formula	space group	system	method	remark	result	lab value
InSc2N3	#63	tin at the indium position, Sn doping level: 25%	HSE06	-	calculated largest gap near E_F 1.701 eV; calculated energy of the lowest unoccupied state relative to the highest occupied state 0.000 eV	-
PtSe	#84	-	r2SCAN0	-	calculated largest gap near E_F 1.729 eV; calculated energy of the lowest unoccupied state relative to the highest occupied state 1.729 eV	-
chalcopyrite magnesium silicon diphosphide	-	-	WC	-	calculated largest gap near E_F 1.223 eV; calculated energy of the lowest unoccupied state relative to the highest occupied state 1.223 eV	band gap = 2.03 eV (chalcopyrite, 298 K, pseudodirect, E perpendicular to c, photoconductivity)
MgBaAsH	#156	selenium at the arsenic position, substituted fraction x = 1/9	r2SCAN+D3(BJ)	-	calculated largest gap near E_F 2.132 eV; calculated energy of the lowest unoccupied state relative to the highest occupied state 0.000 eV	-
Zn3Cd2Mg3O8	#6	-	LDA	-	calculated largest gap near E_F 0.724 eV; calculated energy of the lowest unoccupied state relative to the highest occupied state 0.724 eV	-
Zn6S3Se2Te	#21	neutral sulfur vacancy (site 1 of 2), 24-atom simulation cell	DD-RSH-CAM	-	calculated largest gap near E_F 2.697 eV; calculated energy of the lowest unoccupied state relative to the highest occupied state 2.697 eV	-
ordered Mg0.75Cd0.25Se	#215	arsenic at the selenium position, substituted fraction x = 1/16	r2SCAN+rVV10	-	calculated largest gap near E_F 2.184 eV; calculated energy of the lowest unoccupied state relative to the highest occupied state 0.000 eV	-
MgCdZnSe3	P3m1	-	HSE06	-	calculated largest gap near E_F 2.055 eV; calculated energy of the lowest unoccupied state relative to the highest occupied state 2.055 eV	-
Cd2Pb5Se2Te5	#8	antimony at the tellurium position (site 4 of 5), substituted fraction x = 1/15	HSE06	-	calculated largest gap near E_F 0.543 eV; calculated energy of the lowest unoccupied state relative to the highest occupied state 0.000 eV; max. atomic spin moment m_s 0.189 μ_B	-
MgAl2O4	Cmcm	Zn substituting for Al, 1 in 20	TPSSh	-	calculated largest gap near E_F 5.186 eV; total spin moment per cell 1 μ_B; max. atomic spin moment m_s 0.441 μ_B	-
ferroelectric RDP (rubidium dihydrogen orthophosphate)	-	-	HSE06	-	calculated largest gap near E_F 7.158 eV; calculated energy of the lowest unoccupied state relative to the highest occupied state 7.158 eV	-
ramsdellite titanium(IV) oxide	-	lithium at the titanium position, substituted fraction x = 1/8	r2SCANh	-	calculated largest gap near E_F 1.667 eV; calculated energy of the lowest unoccupied state relative to the highest occupied state 1.667 eV; total spin moment per cell 3 μ_B; max. atomic spin moment m_s 1.072 μ_B	undoped TiO2 (phase not stated): band gap = 3.2 eV (pure)
Sb2SeTe2	#62	-	HSE06	doubtful	calculated largest gap near E_F 0.762 eV; calculated energy of the lowest unoccupied state relative to the highest occupied state 0.762 eV	Sb2SeTe2 (R-3m): band gap = 0.34 eV (296 K, optical transmission)
CrAgRb2Cl6	#225	neutral rubidium antisite on the silver site, 40-atom simulation cell	HSE06	-	calculated largest gap near E_F 2.771 eV; calculated energy of the lowest unoccupied state relative to the highest occupied state 2.771 eV; total spin moment per cell 12 μ_B; max. atomic spin moment m_s 2.903 μ_B	-
BiScSe3	#160	-	DSH	-	calculated largest gap near E_F 1.675 eV; calculated energy of the lowest unoccupied state relative to the highest occupied state 1.675 eV	-
MnPbNa2Br6	#146	neutral lead antisite on the bromine site (site 2 of 2), 30-atom simulation cell	LDA	-	calculated largest gap near E_F 0.736 eV; calculated energy of the lowest unoccupied state relative to the highest occupied state 0.000 eV	-
LiC2O2	#12	-	PBE0	-	calculated largest gap near E_F 4.482 eV; calculated energy of the lowest unoccupied state relative to the highest occupied state 4.482 eV	-
YGe2TaO8	#119	-	DSH	-	calculated largest gap near E_F 6.465 eV; calculated energy of the lowest unoccupied state relative to the highest occupied state 6.465 eV	-
TiCdNa2O4	#82	lead at the sodium position (site 2 of 2), Pb doping level: 25%	HSE06	-	calculated largest gap near E_F 2.633 eV; calculated energy of the lowest unoccupied state relative to the highest occupied state 0.334 eV; total spin moment per cell 1 μ_B; max. atomic spin moment m_s 0.220 μ_B	-
LiNaRb2Te2	#115	antimony at the tellurium position, substituted fraction x = 1/8	GW (G0W0@r2SCAN)	doubtful	calculated largest gap near E_F 1.414 eV	-
fergusonite calcium molybdenum oxide	-	germanium at the molybdenum position, substituted fraction x = 1/4	HSE06	-	calculated largest gap near E_F 2.742 eV; calculated energy of the lowest unoccupied state relative to the highest occupied state 1.860 eV; total spin moment per cell 2 μ_B; max. atomic spin moment m_s 0.762 μ_B	undoped CaMoO4 (I41/a): band gap = 4.76 eV (single crystal, optical absorption edge)
Zn2GeSiN4	#82	tin at the germanium position, substituted fraction x = 1/4	HSE06	-	calculated largest gap near E_F 3.628 eV; calculated energy of the lowest unoccupied state relative to the highest occupied state 3.628 eV	-
In2Ge2O7 (indium digermanate)	#227	mercury at the indium position, substituted fraction x = 1/8	r²SCAN	-	calculated largest gap near E_F 1.783 eV; calculated energy of the lowest unoccupied state relative to the highest occupied state 0.000 eV	undoped In2Ge2O7 (C2/m): band gap = 4.43 eV
ordered Sn0.0625Si0.4375Ge0.5	#111	neutral germanium antisite on the silicon site (site 4 of 4), 32-atom simulation cell	HSE06	-	calculated largest gap near E_F 1.045 eV; calculated energy of the lowest unoccupied state relative to the highest occupied state 1.045 eV	-